Computed values

Formula; Space group; Method; Theoretical energy band gap [eV]; lab value
Pb2SnO6; No. 136; HSE06; 1.0; -
Sn3S5; No. 160; HSE06+D3; 1.1; -
GaS; No. 166; r2SCAN; 2.2; GaS (3-layer polytype, R-3m): band gap 2.55 eV (film, room-temperature photoluminescence)
InP6N11; Cm; HSE06; 3.9; -
CsSrAsO3; No. 198; DD-r²SCANH with spin-orbit coupling; 6.7; -
PF3; P213; HSE06; 7.4; -
KAgAl2Te4; I41/acd; HSE06; 2.6; -
TeO3; R-3c; HSE06; 2.9; band gap 3.1 eV (reanalysis of a published diffuse reflectance spectrum)
ZnBe3Te4; No. 121; r²SCAN+rVV10; 2.3; -
KCu2SbSe4; No. 121; HSE06; 1.2; -
PbGaSbO6; No. 102; HSE06; 1.8; -
PbLa2O5; No. 62; HSE06; 3.0; -
Ni(ClO4)Cl; No. 15; r²SCAN+U; 3.1; -
BeInAsTe; No. 160; HSE06; 0.6; -
ordered Ga0.125Al0.875Sb; No. 216; DD-RSH-CAM with spin-orbit coupling; 1.2; -
MgV2O3; No. 164; r²SCAN+U; 2.4; -
Li2WO4; P2/c; HSE06; 4.9; Li2WO4 (R-3): optical gap 3.5 eV (indirect allowed Tauc fit, UV-Vis Kubelka-Munk Tauc plot)
CdSe2; No. 58; HSE06; 0.8; -
Ba2AgInP2H2; No. 53; r2SCAN; 1.3; -
Y3AlTe4Se2; No. 36; HSE06; 1.6; -
YWN3; Pnma; HSE06; 3.1; -
Cu2BeTiSe4; No. 111; DD-RSH-CAM with spin-orbit coupling; 2.6; -
rhombohedral KNbO3; -; DD-RSH-CAM with spin-orbit coupling; 4.6; -
CuSbTe2; Pnma; HSE06; 0.8; -